Pr2Ni7P4 (Pmn21): calculated and measured properties

Volume. Calculations give 14.11 Å³/atom with r2SCAN meta-GGA and 14.07 Å³/atom with DFT (PBE). Experiment gives 13.99 Å³/atom (diffraction).